Computed values

| Formula | Space group | System | Theory | Remark | Result | experiment |
|---|---|---|---|---|---|---|
| MgPd3Co2 | P-3m1 | - | hybrid DFT (HSE06) | - | net magnetization 0.74 Bohr magnetons per atom | - |
| Ba$_{2}$Hg$_{3}$Ga | #25 | - | HISS | without LO-TO splitting | top zone-centre optical mode 139 cm-1 | - |
| LaScPt2Zn | I-4m2 | on the lattice of SrScPt2Zn | DFT (PBEsol) | - | basal-plane ρ$_{e}$-ph at 300 K 50.98 uOhm cm; phonon-limited electrical resistivity ρ$_{c}$ at 300 K 67.64 uOhm cm; e-ph coupling constant 0.984; electron mean free path at 300 K 2.950 nm | - |
| HgIn$_{4}$Sb$_{4}$S | #160 | - | DFT (r2SCAN) | without LO-TO splitting | top zone-centre optical mode 299 cm-1 | - |
| TaMoCN | Pmn21 | - | DFT (r2SCAN) | - | e-ph coupling constant 0.503; electron mean free path at 300 K 4.809 nm | - |
| Ga$_{2}$Al$_{4}$PNAs$_{4}$ | #8 | +1.5% [001]/[010] shear strain | hybrid DFT (HSE06) | - | theoretical E$_{g}$^dir 1.068 eV; total energy per atom referenced to zero strain 0.790 meV per atom; shear component of the stress tensor 0.845 GPa | - |
| rock-salt TaC | Fm-3m | - | DFT (r2SCAN) | - | a-axis lattice constant 4.462 Å; D$_{calc}$ 14.43 g/cm³; mean NN distance 2.231 Å; minimum distance from C to its nearest neighbors 2.231 Å; longest C–neighbour distance in the first coordination sphere 2.231 Å | a = 4.459 Å (X-ray diffraction), density = 14.4 g/cm³ (X-ray) |
| Rb2H2S | C2/c | - | AM05 | doubtful | hole conductivity effective mass (directional harmonic mean) 3.123 m0 | - |